According to r2SCAN meta-GGA, HfZrCrN₃ (hafnium zirconium chromium nitride) (#5) has a lattice constant a of 5.489 Å, a lattice constant b of 9.415 Å, a lattice constant c of 3.133 Å, a density of 9.087 g/cm³, a mean distance to the nearest neighbour of 2.170 Å and a mean distance from Cr to its 6 nearest neighbours of 2.199 Å.

In the lab, Li2O (Fm-3m) shows a = 4.619 Å (antifluorite) and a density of 2010 kg/m³ (298 K, theoretical density). According to DFT (PBEsol), antifluorite Li₂O has a lattice constant a of 4.586 Å, a density of 2.058 g/cm³, a mean distance to the nearest neighbour of 1.986 Å, a shortest distance from Li to its first shell of neighbours of 1.986 Å and a longest distance from Li to its first shell of neighbours of 1.986 Å.

Experiment gives unstrained Cu2ZnSnSe4 (stannite, I-42m) a = 5.688, c = 11.341 Å (300 K) and a density of 5.67 g/cm³ (298 K). According to r2SCAN meta-GGA, Cu2ZnSnSe4 (I-42m) (-2% biaxial strain in the (110) plane) has a lattice constant a of 5.682 Å, a lattice constant c of 11.19 Å, a density of 5.769 g/cm³, a mean distance to the nearest neighbour of 2.417 Å, a shortest distance from Zn to its first shell of neighbours of 2.444 Å and a longest distance from Zn to its first shell of neighbours of 2.464 Å.

At the r2SCAN meta-GGA level, the Nb-Ni-Ru compound Nb₈Ni₃Ru (#12) (-1% (001) biaxial strain) shows a lattice constant a of 8.387 Å, a lattice constant b of 7.204 Å, a lattice constant c of 6.553 Å, a density of 9.045 g/cm³, a mean distance to the nearest neighbour of 2.618 Å and a shortest distance from Ni to its first shell of neighbours of 2.615 Å.

At the r2SCAN meta-GGA level, Na₃WO₃F₃ (#146) (+1.2% uniaxial strain parallel to [0001]) shows a lattice constant a of 5.576 Å, a lattice constant c of 14.77 Å, a density of 4.481 g/cm³, a mean distance to the nearest neighbour of 2.027 Å, a shortest distance from W to its first shell of neighbours of 1.771 Å and a longest distance from W to its first shell of neighbours of 1.771 Å.

At the r2SCAN meta-GGA level, Y₂AlN₃ (yttrium aluminum nitride) (#71) (+1.6% (010) biaxial strain) shows a lattice constant a of 3.303 Å, a lattice constant b of 4.759 Å, a lattice constant c of 9.925 Å, a density of 5.253 g/cm³, a mean distance to the nearest neighbour of 2.266 Å and a shortest distance from N to its first shell of neighbours of 2.210 Å.

At the r2SCAN meta-GGA level, Ca₄BiTeSBr (#119) shows a lattice constant a of 6.197 Å, a lattice constant c of 12.42 Å, a density of 4.238 g/cm³ and a mean distance to the nearest neighbour of 2.993 Å.

At the r2SCAN meta-GGA level, Ca₂ThTe₄ (calcium thorium telluride) (#65) shows a lattice constant a of 9.001 Å, a lattice constant b of 12.80 Å, a lattice constant c of 4.532 Å, a density of 5.233 g/cm³, a mean distance to the nearest neighbour of 3.163 Å and a mean distance from Te to its 4 nearest neighbours of 3.179 Å.

According to r2SCAN meta-GGA, the La-Y-Pt compound LaYPt₂ (#38) (+0.8% (001) biaxial strain) has a lattice constant a of 4.560 Å, a lattice constant b of 3.910 Å, a lattice constant c of 10.71 Å, a density of 10.75 g/cm³, a mean distance to the nearest neighbour of 2.941 Å and a shortest distance from Y to its first shell of neighbours of 2.977 Å.

According to DFT (PBEsol), Ca2CoPtN (P4/mmm) has a lattice constant a of 4.936 Å, a lattice constant c of 3.446 Å, a density of 6.887 g/cm³ and a mean distance to the nearest neighbour of 2.278 Å.

As measured, Ag2ZnSiO4 (Pc) has a = 5.42 Å (powder X-ray diffraction, on the paper's own axes). According to HSE06 hybrid DFT, Ag₂ZnSiO₄ (#7) has a lattice constant a of 5.468 Å, a lattice constant b of 5.537 Å, a lattice constant c of 8.811 Å, a density of 5.874 g/cm³, a mean distance to the nearest neighbour of 1.854 Å and a β of the conventional cell of 127.7 °.

At the r2SCAN meta-GGA level, ordered In₀.₂₅Al₀.₇₅Sb (#215) (pressure: 3 GPa) shows a lattice constant a of 6.167 Å, a density of 4.834 g/cm³, a mean distance to the nearest neighbour of 2.657 Å, a shortest distance from In to its first shell of neighbours of 2.760 Å, a longest distance from In to its first shell of neighbours of 2.760 Å and a change in volume of -4.948 %.

At the r2SCAN meta-GGA level, RbCdBiI₆ (rubidium cadmium bismuth iodide) (#149) (pressure: 1.5 GPa) shows a lattice constant a of 7.764 Å, a lattice constant c of 7.389 Å, a density of 5.030 g/cm³, a mean distance to the nearest neighbour of 3.042 Å, a shortest distance from Cd to its first shell of neighbours of 2.975 Å and a longest distance from Cd to its first shell of neighbours of 2.975 Å.

At the r2SCAN meta-GGA level, Mg₂Sb₂S₄BrCl (#8) shows a lattice constant a of 12.66 Å, a lattice constant b of 3.810 Å, a lattice constant c of 9.682 Å, a density of 3.810 g/cm³, a mean distance to the nearest neighbour of 2.519 Å and a β of the conventional cell of 90.94 °.

According to r2SCAN meta-GGA, In₃Ga₃Sb₂P₄ (#8) has a lattice constant a of 15.59 Å, a lattice constant b of 4.152 Å, a lattice constant c of 9.834 Å, a density of 4.989 g/cm³, a mean distance to the nearest neighbour of 2.473 Å and a β of the conventional cell of 105.6 °.

At the HSE06 hybrid DFT level, Mg2Cd2S3Se (R3m) shows a lattice constant a of 4.128 Å, a lattice constant c of 40.51 Å, a density of 3.737 g/cm³ and a mean distance to the nearest neighbour of 2.504 Å.

At the r2SCAN meta-GGA level, NaLaOsH₆ (sodium lanthanum osmium hydride) (#216) shows a lattice constant a of 7.328 Å, a density of 6.047 g/cm³ and a mean distance to the nearest neighbour of 1.910 Å.

According to HSE06 hybrid DFT, ZrSn₃S₅Se₃ (#160) has a lattice constant a of 7.491 Å, a lattice constant c of 18.54 Å, a density of 4.670 g/cm³ and a mean distance to the nearest neighbour of 2.588 Å.

At the r2SCAN meta-GGA level, the Ir-Ag-Cu compound IrAgCu₃ (#8) (+1.2% (001) biaxial strain) shows a lattice constant a of 4.697 Å, a lattice constant b of 2.713 Å, a lattice constant c of 10.73 Å, a density of 12.05 g/cm³, a mean distance to the nearest neighbour of 2.587 Å and a shortest distance from Ag to its first shell of neighbours of 2.712 Å.

According to HSE06 hybrid DFT, CdIn₄P₄Se (#160) has a lattice constant a of 4.193 Å, a lattice constant c of 51.79 Å, a density of 4.893 g/cm³ and a mean distance to the nearest neighbour of 2.554 Å.

At the r2SCAN meta-GGA level, Ga₂Al₄P₃As₃ (#25) shows a lattice constant a of 3.944 Å, a lattice constant b of 3.944 Å, a lattice constant c of 16.68 Å, a density of 3.615 g/cm³ and a mean distance to the nearest neighbour of 2.404 Å.

At the r2SCAN meta-GGA level, LaPbSbO₆ (#149) shows a lattice constant a of 5.470 Å, a lattice constant c of 5.180 Å, a density of 6.975 g/cm³, a mean distance to the nearest neighbour of 2.069 Å, a shortest distance from Pb to its first shell of neighbours of 2.171 Å and a longest distance from Pb to its first shell of neighbours of 2.171 Å.

At the r2SCAN meta-GGA level, SrCaO4 (C2) (-1.5% biaxial strain in the (001) plane) shows a lattice constant a of 6.916 Å, a lattice constant b of 3.685 Å, a lattice constant c of 7.301 Å, a density of 3.865 g/cm³, a mean distance to the nearest neighbour of 1.813 Å and a shortest distance from Sr to its first shell of neighbours of 2.486 Å.

At the r2SCAN+D3(BJ) level, Mo₂S₂SeTe (#8) (-2% (100) biaxial strain) shows a lattice constant a of 13.20 Å, a lattice constant b of 3.227 Å, a lattice constant c of 5.577 Å, a density of 6.528 g/cm³, a mean distance to the nearest neighbour of 2.464 Å and a shortest distance from S to its first shell of neighbours of 2.393 Å.

According to r2SCAN meta-GGA, ordered Zr₀.₂₅Ti₀.₇₅Si (#6) has a lattice constant a of 5.083 Å, a lattice constant b of 3.676 Å, a lattice constant c of 6.648 Å, a density of 4.642 g/cm³, a mean distance to the nearest neighbour of 2.506 Å and a β of the conventional cell of 90.65 °.

At the r2SCAN meta-GGA level, ZrNbGe2Sb2 (P4mm) (-3% biaxial strain in the (001) plane) shows a lattice constant a of 3.660 Å, a lattice constant c of 8.638 Å, a density of 8.221 g/cm³, a mean distance to the nearest neighbour of 2.756 Å, a shortest distance from Ge to its first shell of neighbours of 2.588 Å and a longest distance from Ge to its first shell of neighbours of 2.851 Å.

According to r2SCAN meta-GGA, Mn₃Co₄Ge (manganese cobalt germanide) (#139) has a lattice constant a of 4.016 Å, a lattice constant c of 11.39 Å, a density of 8.550 g/cm³, a mean distance to the nearest neighbour of 2.455 Å, a shortest distance from Co to its first shell of neighbours of 2.452 Å and a longest distance from Co to its first shell of neighbours of 2.466 Å.

According to r2SCAN meta-GGA, KPbSb (potassium lead antimonide) (#186) has a lattice constant a of 4.576 Å, a lattice constant c of 12.68 Å, a density of 5.315 g/cm³ and a mean distance to the nearest neighbour of 3.172 Å.

At the r2SCAN meta-GGA level, BeMgCd₂Te₄ (beryllium magnesium cadmium telluride) (#111) (+1.6% (001) biaxial strain) shows a lattice constant a of 6.424 Å, a lattice constant c of 6.145 Å, a density of 5.032 g/cm³, a mean distance to the nearest neighbour of 2.629 Å, a shortest distance from Te to its first shell of neighbours of 2.508 Å and a longest distance from Te to its first shell of neighbours of 2.839 Å.

At the r2SCAN meta-GGA level, the Nb-W compound Nb₃W₅ (#25) shows a lattice constant a of 5.094 Å, a lattice constant b of 5.152 Å, a lattice constant c of 5.139 Å, a density of 14.75 g/cm³ and a mean distance to the nearest neighbour of 2.628 Å.

At the r2SCAN meta-GGA level, ordered HgSe₀.₇₅S₀.₂₅ (#38) (pressure: 4 GPa) shows a lattice constant a of 4.345 Å, a lattice constant b of 10.26 Å, a lattice constant c of 10.02 Å, a density of 7.968 g/cm³, a mean distance to the nearest neighbour of 2.541 Å and a shortest distance from S to its first shell of neighbours of 2.477 Å.

According to r2SCAN meta-GGA, the Ti-Rh-Al compound TiRh₂Al₃ (#123) has a lattice constant a of 2.946 Å, a lattice constant c of 9.808 Å, a density of 6.527 g/cm³, a mean distance to the nearest neighbour of 2.610 Å, a shortest distance from Ti to its first shell of neighbours of 2.816 Å and a longest distance from Ti to its first shell of neighbours of 2.946 Å.